HSE06@PBE run on WMoS4 [P-3m1] finished: calculated max. energy gap near EF = 1.321 eV, calculated E_gap (HOMO-LUMO) = 1.321 eV; vs measured: WMoS4 (alloy, P63/mmc): band gap = 1.4 eV (photoluminescence at ambient conditions)
HSE06@PBE run on aluminium fluoride [Pm-3m], neutral V_F, 32-atom host supercell finished: calculated max. energy gap near EF = 6.171 eV, calculated E_gap (HOMO-LUMO) = 2.143 eV, total spin moment ms of the cell = 1 μB, largest local magnetic moment (spin contribution) = 0.097 μB; vs measured: undoped AlF3 (R-3c): band gap = 11.0 eV (approximate value)
DFT (PBE) run on Li2Co3NbO8 [R-3m], neutral O_i, 28-atom host supercell finished: calculated max. energy gap near EF = 0.859 eV, calculated E_gap (HOMO-LUMO) = 0.859 eV
DFT (r2SCAN) run on In2Ga4P5As [Pm], Ge substituting for P (site 4 of 5), 10% Ge finished: calculated max. energy gap near EF = 1.033 eV, calculated E_gap (HOMO-LUMO) = 0.000 eV
HSE06@PBE run on InHF2 [P4/mmm] finished: calculated max. energy gap near EF = 2.272 eV, calculated E_gap (HOMO-LUMO) = 2.272 eV
hybrid DFT (HSE06) run on GaAl7N8 [Cm], neutral V_N (site 8 of 8), 32-atom host supercell finished: calculated max. energy gap near EF = 2.765 eV, calculated E_gap (HOMO-LUMO) = 0.000 eV
hybrid DFT (HSE06) run on tellurantimony (antimony(III) telluride) finished: calculated max. energy gap near EF = 0.531 eV, calculated E_gap (HOMO-LUMO) = 0.531 eV; vs measured: band gap = 0.3 eV (300 K)
DFT (PBEsol) run on ScYO3 [R3c], neutral V_Sc, 30-atom host supercell finished: calculated max. energy gap near EF = 4.148 eV, calculated E_gap (HOMO-LUMO) = 0.000 eV; vs measured: ScYO3 (amorphous): band gap = 6.0 eV (film)
HSE06@PBE run on GeSi2 [P1], Sn substituting for Ge (site 4 of 4), 1 in 12 finished: calculated max. energy gap near EF = 1.056 eV, calculated E_gap (HOMO-LUMO) = 1.056 eV
DFT (PBEsol) run on Sc2YAlO6 [Cm], neutral V_Sc (site 1 of 2), 30-atom host supercell (remark: doubtful: the moment doesn't fit the electron count, so bands are partly filled on this k-mesh) finished: calculated max. energy gap near EF = 3.808 eV, calculated E_gap (HOMO-LUMO) = 0.000 eV
hybrid DFT (HSE06) run on Cs4PdPtC4 [P-3m1], Ba_Cs (15-fold site), 25% Ba doping finished: calculated max. energy gap near EF = 1.578 eV, calculated E_gap (HOMO-LUMO) = 0.000 eV, largest local magnetic moment (spin contribution) = 0.056 μB
hybrid DFT (HSE06) run on AlIn2GaO6 [P-6m2], Zn_In, 1 out of 6 finished: calculated max. energy gap near EF = 2.889 eV, calculated E_gap (HOMO-LUMO) = 0.000 eV, total spin moment ms of the cell = 1 μB, largest local magnetic moment (spin contribution) = 0.121 μB
DFT (PBE) run on Sc2AlN3 [Immm] finished: calculated max. energy gap near EF = 0.460 eV, calculated E_gap (HOMO-LUMO) = 0.460 eV
DFT (PBE) run on ScAlN2 [Cm] finished: calculated max. energy gap near EF = 3.208 eV, calculated E_gap (HOMO-LUMO) = 3.208 eV
PBE0@PBE run on YLuTa2O8 [C2] finished: calculated max. energy gap near EF = 6.707 eV, calculated E_gap (HOMO-LUMO) = 6.707 eV
GFN1-xTB (tight binding) run on Si5GeN8 [Pm], neutral Ge_Si (site 2 of 5), 42-atom host supercell finished: calculated max. energy gap near EF = 3.969 eV, calculated E_gap (HOMO-LUMO) = 3.969 eV
HSEsol run on rhombohedral BFO [R3c] finished: calculated max. energy gap near EF = 3.462 eV, calculated E_gap (HOMO-LUMO) = 3.462 eV, largest local magnetic moment (spin contribution) = 4.102 μB; vs measured: ordered moment = 3.8 μB (for Fe, approximate)
DFT (PBE) run on antifluorite sodium selenide [Fm-3m], K_Na, 1 out of 32 finished: calculated max. energy gap near EF = 2.014 eV, calculated E_gap (HOMO-LUMO) = 2.014 eV
DFT-LDA run on InAlO3 [P6_3/mmc], neutral V_O (3-fold site), 30-atom host supercell finished: calculated max. energy gap near EF = 0.845 eV, calculated E_gap (HOMO-LUMO) = 0.740 eV
HSEsol run on ReSTe [I-4m2] finished: calculated max. energy gap near EF = 0.565 eV, calculated E_gap (HOMO-LUMO) = 0.565 eV
PBE+D3(BJ) run on Si2GeN4 [P2_1/m], Se_N (site 3 of 4), 1 out of 16 finished: calculated max. energy gap near EF = 1.396 eV, calculated E_gap (HOMO-LUMO) = 0.062 eV
PBE+D3(BJ) run on SnO, neutral Sn vacancy in a sheet, 36-atom cell finished: calculated max. energy gap near EF = 2.909 eV, calculated E_gap (HOMO-LUMO) = 0.000 eV
hybrid DFT (HSE06) run on MoSeTe [P-6m2], neutral Se vacancy, 24-atom cell finished: calculated max. energy gap near EF = 0.362 eV, calculated E_gap (HOMO-LUMO) = 0.362 eV
HSE06@PBE run on YAl3N4 [Cm] finished: calculated max. energy gap near EF = 3.615 eV, calculated E_gap (HOMO-LUMO) = 3.615 eV
DFT-LDA run on GeBi2Se4 [R3m] finished: calculated max. energy gap near EF = 0.268 eV, calculated E_gap (HOMO-LUMO) = 0.268 eV
PBE0@PBE run on SrCaF4 [R-3m], under -1.5% of biaxial strain in the (0001) plane ({111} on the underlying cubic axes) finished: calculated max. energy gap near EF = 10.07 eV, calculated E_gap (HOMO-LUMO) = 10.07 eV
LAK run on Ge5SiN8 [I-4] finished: calculated max. energy gap near EF = 2.681 eV, calculated E_gap (HOMO-LUMO) = 2.681 eV
HSE06@PBE run on NaLiTa2O6 [R3], Nb_Ta (site 1 of 2), 1 out of 8 finished: calculated max. energy gap near EF = 5.156 eV, calculated E_gap (HOMO-LUMO) = 5.156 eV
HSE06@PBE run on Rb3TaO8 [I-42m] finished: calculated max. energy gap near EF = 5.464 eV, calculated E_gap (HOMO-LUMO) = 5.464 eV
DFT (PBEsol) run on ScInAl2N4 [I-4], Cd_Al (site 1 of 2), biaxial ε∥ = -1% on (001), 25% Cd finished: calculated max. energy gap near EF = 1.677 eV, calculated E_gap (HOMO-LUMO) = 0.000 eV
DFT (PBEsol) run on InGaP2 [P3m1], Cd_In (site 1 of 2), 25% Cd doping finished: calculated max. energy gap near EF = 0.674 eV, calculated E_gap (HOMO-LUMO) = 0.000 eV; vs measured: undoped Ga0.5In0.5P (alloy, F-43m): band gap = 1.9 eV (298 K, direct, random alloy (disordered Ga/In))
DFT (PBEsol) run on InGaN2 [R3m], neutral O_i, 28-atom host supercell finished: calculated max. energy gap near EF = 0.406 eV, calculated E_gap (HOMO-LUMO) = 0.406 eV; vs measured: In0.5Ga0.5N (alloy, wurtzite, P63mc): band gap = 1.75 eV (film, 295 K, optical absorption)